formula & space group & system & theory & volume [Å³ per atom] & experimental value \\
\hline
Li₂SiSrTe₄ & I222, No. 23 & - & PBEsol & 28.9 & - \\
In₂O₆SnZn & R3, No. 146 & [0001] axis strained uniaxially by +1.2% & PBEsol+D3 & 12.2 & - \\
HfO₂ (hafnium oxide) & P4₂/nmc, No. 137 & (100) biaxial strain, ε = -2.4% & r2SCAN & 10.8 & unstrained HfO2 (P21/c): volume 11.53 Å³/atom (diffraction) \\
Cl₆CsLiTe & P312, No. 149 & - & PBEsol & 32.5 & - \\